Simulation summary

Compound; Symmetry; Case; Theory; Remark; Result; experiment
Pt2AgZn; Pmmm; -2% biaxial strain in the (100) plane; PBEsol; -; frequency of the lowest Γ-point optical mode (negative values denote imaginary frequencies) 82.60 cm^-1; -
Ba2ScGaO4F2; I4/mmm; -; WC; -; conduction-band effective mass 0.46 m_0; -
Na6SiSe; P-6m2; -; PBEsol; -; atomic volume 26.2 Å³/atom; -
CoV2; Fm-3m; -; PBEsol; -; atomic volume 13.7 Å³/atom; -
WVO4; I-4m2; at 5 GPa; PBE; -; D(E) averaged from about 0.2 eV below to about 0.2 eV above E_F 0.325 states/eV per atom; -
SnZnS2; P4mm; at 2 gigapascals; PBE; doubtful; D(E) averaged from about 0.4 eV below to about 0.4 eV above E_F 0.192 states/eV per atom; -
Sc2PBr; P4/mmm; at 12 gigapascals; PET-MAD-S 1.6 (machine-learned potential); without LO-TO splitting; highest optical phonon frequency at Γ 268 cm^-1; -
VTaSe4; P-6m2; -; r2SCAN; doubtful: it includes the strain energy of another functional's geometry; formation enthalpy -0.85 eV atom⁻¹; -
manganese metasilicate; R-3; -; MS2; -; total magnetic moment per atom 0.00 μ_B/atom; -
NiAuSn8; C222; ε_biax = +3% in the (001) plane, all other strains zero; PBE; -; "D(E) averaged from about 0.2 eV below to about 0.2 eV above E_F 0.487 states/eV per atom; mean in-plane stress σ_∥ (positive = tensile) 2.920 GPa"; -
GeSb2S4; -; freestanding sheet, isotropic in-plane strain of -0.5%; rev-vdW-DF2; doubtful; ionisation energy 6.16 eV; -
SnSiO4; I-4; -; optB88-vdW; -; conduction-band effective mass 0.58 m_0; -
cubic lanthana; Ia-3; -; PBE0; -; theoretical E_g 5.68 eV; La2O3 (C-form, Ia-3): optical gap 5.6 eV (film, onset of strong absorption, UV absorption edge)
AgPb4O4Cl; P4/n; -0.75% biaxial strain parallel to (001); rev-vdW-DF2; -; atomic volume 21.2 Å³/atom; unstrained AgPb4O4Cl (P4/n): volume 21.02 Å³/atom (diffraction)
KY3S3TeSe; P-6; -; PET-OMat-S (machine-learned potential); -; atomic volume 40.8 Å³/atom; -
Pb2HfTiO6; P4/mmm; -; PBE; -; hole effective mass (harmonic mean over directions) 0.439 m_0; -
Ga2AlAs3; Imm2; [010] axis strained by +3%, remaining dimensions unchanged; GFN1-xTB (tight binding); -; "strain energy E_s 6.017 meV atom⁻¹; longitudinal stress in uniaxial tension (+) or compression (−) 2.683 GPa"; -
normal spinel copper(II) gallate; -; -; PBEsol; -; atomic volume 10.3 Å³/atom; -
Sc2GaN3; Immm; -; PBE; -; static relative permittivity 111.2; -
FeNiSbCl; P3m1; -; PBEsol; -; formation enthalpy 0.09 eV atom⁻¹; -
Na6NP; P-6m2; -; PET-MAD-S 1.6 (machine-learned potential); -; frequency of the lowest Γ-point optical mode (negative values denote imaginary frequencies) 54.22 cm^-1; -
Hf3Ta5Si8; Pm; -; PBE; -; mean distance between the tantalum site and the 7 closest atoms 2.677 angstrom; -
InHF2; P4/mmm; -; PBE; -; theoretical E_g 0.96 eV; -
Gd3ZnGe2; Pnma; -; PBE+U; -; "lattice parameter a 11.75 angstrom; lattice constant b 4.251 angstrom; c-axis length 11.62 angstrom"; -
MnZnS2; Cm; ε_biax = +1.5% in the (001) plane, all other strains zero; PET-OMat-S (machine-learned potential); -; "strain energy E_s 4.207 meV atom⁻¹; mean in-plane stress σ_∥ (positive = tensile) 2.054 GPa"; -
γ-gallium(II) selenide; R3m; -; r2SCAN+D4; without LO-TO splitting; highest optical phonon frequency at Γ 310 cm^-1; highest zone-centre phonon 307.4 cm⁻¹ (γ, single crystal, 298 K, A1 mode, Raman scattering)
Mg2CdZn5Se8; R3m; -; PET-OMat-S (machine-learned potential); -; "C44 18.50 GPa; ν_H 0.312; longitudinal acoustic velocity (polycrystalline average) 4.150 km/s; polycrystalline transverse sound velocity 2.167 km/s; Debye temperature from elastic wave velocities 246.2 K"; -
TiSiC2; P63mc; -; LDA; -; theoretical lowest direct bandgap 0.948 eV; -
Ga2HfZrP4F2; Imm2; at 4 gigapascals; PET-OMAD-S+D3(BJ) (machine-learned potential); -; atomic volume 17.5 Å³/atom; -
In3P2Sb; I-4m2; -; WC; -; "Hill shear modulus 25.93 GPa; Young's modulus (Voigt–Reuss–Hill average) 67.60 GPa; C11 97.98 GPa; C12 29.94 GPa; C13 45.23 GPa; C33 79.93 GPa"; -
CoCuSi2; Pmn21; -0.75% biaxial strain in the (100) plane; PBE; -; atomic volume 12.4 Å³/atom; -
Pr3InN; Pm-3m; -; TPSS; -; total magnetic moment per atom 1.36 μ_B/atom; -